Simulation summary

compound & space group & case & experiment & method & result \\
\hline
2H-InAs & - & - & InAs (F-43m): volume = 27.79 Å³/atom (diffraction) & r2SCAN & V/N 28.4 Å³/atom \\
W3Cr3Ga2 & Pmm2 & cell parameters taken from V3Cr3Ga2 & - & PBE & N(E) within ~0.2 eV of EF 0.553 states/eV per atom \\
CsYMoWO8 & P3m1 & - & - & PBE & V/N 22.6 Å³/atom \\
Ti5Ga4 & P63/mcm & -2.4% (0001) biaxial strain, out-of-plane dimension fixed & - & r2SCAN & theoretical bandgap energy 0.00 eV \\
Al3SbAs2 & P3m1 & -1.5% biaxial strain in the (0001) plane & - & PBE & lowest optical-branch frequency at the BZ center (negative for an imaginary mode) 52.32 1/cm \\
TiNb2TaC4 & P2/m & -1.2% (100) biaxial strain & - & PBE & lattice constant a 5.473 Å; unit-cell edge length b 3.105 Å; lattice parameter c 5.386 Å; density 8.883 g/cm3; average nearest-neighbor distance 2.201 Å; distance from titanium to the closest atom in its first coordination shell 2.190 Å \\
TiZrO4 & R-3m & - & - & PBEsol & mh* (harmonic average over directions) 0.635 mₑ \\
LiZn & P4/mmm & - & - & PBE & N(E) within ~0.4 eV of EF 0.308 states/eV per atom \\
TaVO4 & P-421m & - & - & PBEsol & N(E) within ~0.4 eV of EF 0.340 states/eV per atom; spin polarization P close to the Fermi level 92.81 % \\
InAl5N6 & Cm & -1.5% [100] uniaxial strain, lateral dimensions fixed & - & PET-OMAD-S (machine-learned potential) & elastic strain energy 2.615 meV/atom; longitudinal stress in uniaxial tension (+) or compression (−) -5.024 GPa \\
δ-TiN & - & -1% (110) biaxial strain & unstrained TiN (rock-salt (B1), Fm-3m): band gap = 0 eV (a metal, no gap) & r2SCAN & theoretical bandgap energy 0.00 eV \\
NbSi7C8 & P3m1 & +3% (0001) biaxial strain & - & PET-MAD-S 1.6 (machine-learned potential) & V/N 11.4 Å³/atom \\